TM run on trigonal ZrTiNb₂N₄ (zirconium titanium niobium nitride) (space group No. 156), neutral N vacancy (next to 3 Nb and 3 Zr), 32-atom supercell, referenced to the pure elements (remark: doubtful: it includes the strain energy of another functional's geometry) finished: E_form = 3.25 eV
DFT-r2SCAN run on Zr3Zn4Se (space group I4/mcm) finished: electronic density of states near the Fermi level (within about 0.4 eV) = 0.475 states/eV per atom
DFT-r2SCAN run on orthorhombic Ti₃HfCN₃ (space group No. 38), Zr substituting for Ti (next to 1 C and 5 N), 8.33% Zr doping finished: electronic density of states near the Fermi level (within about 0.4 eV) = 0.348 states/eV per atom
DFT-r2SCAN run on Mg2La3In (space group P4/mmm), (110) surface, 11.0 Å film finished: surface energy per unit area = 0.80 J m⁻²
DFT-r2SCAN run on Ruddlesden–Popper Sr3Ti2O7 (space group I4/mmm), Lu substituting for Sr (12-fold site), 1 in 6 (remark: doubtful: the result may have an error that comes from the set-up or the analysis) finished: mean dopant–neighbour distance over the 12 closest atoms = 2.704 Å
DFT-HSE06 run on trigonal NaSr₂Ta₃O₉ (sodium strontium tantalum oxide) (space group No. 164) finished: electronic density of states near the Fermi level (within about 0.4 eV) = 0.168 states/eV per atom
DFT (LDA) run on cubic Zr₇Te (zirconium telluride) (space group No. 225), Br substituting for Te, 1/4 substitution (remark: doubtful: it includes the strain energy of another functional's geometry) finished: substitution energy = 1.66 eV
r²SCAN+rVV10 run on monoclinic Ge₂SnClF₇ (space group No. 8) finished: crystal density = 3.861 g/cm3, avg. NN distance r_NN = 1.985 Å, a = 9.738 Å, lattice constant b = 7.094 Å, cell parameter along the c axis = 5.563 Å, conventional unit cell angle β = 104.6 degrees
AM05 run on Li2CaAg2P2 (space group R-3m), (10-11) surface, 10.9 Å film finished: ionization potential (IP) = 3.32 eV
SOGGA run on orthorhombic SbAs₃Se₆ (space group No. 26) (remark: doubtful: it includes the strain energy of another functional's geometry) finished: heat of formation = -0.12 eV per atom
DFT-PBEsol run on cubic SrCaRuH₆ (strontium calcium ruthenium hydride) (space group No. 216) (remark: doubtful) finished: hole eff. mass (directional harmonic avg.) = 8.634 m0
HSE06+D3 run on monoclinic LiScI₄ (lithium scandium iodide) (space group No. 12), freestanding sheet, 2-layer slab finished: energy of cleavage = 0.13 J m⁻²
DFT-PBEsol run on VMoO5 (space group Cm) (remark: without LO-TO splitting) finished: top zone-centre optical mode = 881 cm-1
r²SCAN0 run on alpha-GeSe, Nb substituting for Ge, 6.25% Nb doping finished: calculated largest spacing between adjacent energy levels near the Fermi level = 1.758 eV, calculated E_gap (HOMO-LUMO) = 1.758 eV, M_tot per cell = 3 μB, maximum spin magnetic moment on a single atom = 1.976 μB [experiment: undoped GeSe (orthorhombic, Pnma): band gap 1.16 eV]
DFT-PBEsol run on tetragonal RbCaCl₃ (rubidium calcium chloride) (space group No. 127), (101) facet, 8.7-Å-thick slab finished: calculated band gap = 4.82 eV
DFT-HSE06 run on RbCoF3 (space group P4/mmm), Cu substituting for Co, 1 in 6 (remark: doubtful) finished: M_tot per cell = 4 μB, maximum spin magnetic moment on a single atom = 2.784 μB
DFT-r2SCAN run on monoclinic Ga₃BNP₃ (space group No. 8) finished: V/N = 15.4 Å3/atom
DFT-HSE06 run on monoclinic MgLaCu₂Si₂ (magnesium lanthanum copper silicide) (space group No. 12), neutral La vacancy, 24-atom supercell, referenced to the pure elements (remark: doubtful: it includes the strain energy of another functional's geometry) finished: E_form = 5.00 eV
DFT-PBEsol run on trirutile ZnTa₂O₆, Na substituting for Ta, 1/8 substitution finished: substitution energy = 12.72 eV
DFT-r2SCAN run on Cs2MgPbAs2 (space group P-4m2) finished: electronic density of states near the Fermi level (within about 0.4 eV) = 0.186 states/eV per atom
r²SCAN+D3(BJ) run on tetragonal AgH₄WNS₄ (space group No. 82) finished: a = 7.886 Å, cell parameter along the c axis = 5.829 Å [experiment: a = 7.971, c = 5.839 Å (powder diffraction)]
DFT-HSE06 run on monoclinic AgIBr₂ (space group No. 12), Cd substituting for Ag, 1/8 substitution (remark: doubtful) finished: calculated largest spacing between adjacent energy levels near the Fermi level = 0.768 eV
DFT-PBEsol run on tetragonal MgCd₂HgSe₄ (magnesium cadmium mercury selenide) (space group No. 121) finished: calculated largest spacing between adjacent energy levels near the Fermi level = 0.605 eV, calculated E_gap (HOMO-LUMO) = 0.605 eV
PET-OMat-S (machine-learned potential) run on Ta3NbIr2Al6 (space group P3m1) finished: V/N = 15.6 Å3/atom